Simulation summary

| Compound | Space group | System | Method | Cell volume per atom [Å³/atom] | measured |
|---|---|---|---|---|---|
| Cr | Im-3m | - | DFT-r2SCAN | 11.2 | volume = 11.99 Å³/atom (diffraction) |
| hcp Ba | P63/mmc | - | PET-MAD-S 1.6 (machine-learned potential) | 65.3 | Ba (Im-3m): volume = 62.50 Å³/atom (5 K, diffraction) |
| ZnCdSe<sub>2</sub> | P-4m2 | - | Stillinger-Weber (force field) | 25.1 | - |
| zincblende SiC | - | +2% biaxial strain in the (110) plane | MEAM (force field) | 10.6 | unstrained SiC (F-43m): volume = 10.35 Å³/atom (diffraction) |
| fluorite-type AuGa<sub>2</sub> | - | - | DFT-PBE | 19.9 | volume = 18.57 Å³/atom (diffraction) |
| ZrOs | Pm-3m | - | rev-vdW-DF2 | 17.6 | volume = 17.37 Å³/atom (diffraction) |
| rocksalt TaC | - | - | DFT-r2SCAN | 11.1 | volume = 11.04 Å³/atom (diffraction) |
| marcasite FeS2 | Pnnm | +1.5% uniaxial strain along [001] | DFT-PBEsol | 13.1 | unstrained FeS2 (Pnnm): volume = 13.61 Å³/atom (diffraction) |